Calculated properties

C15 TaV₂ by MS2 → B0 213 GPa; vs measured: bulk modulus = 194 GPa (resonant ultrasound spectroscopy)
hcp Y (space group P6₃/mmc) by DFT-PBE → B0 41 GPa; vs measured: bulk modulus = 40 GPa (hcp, equation of state fit)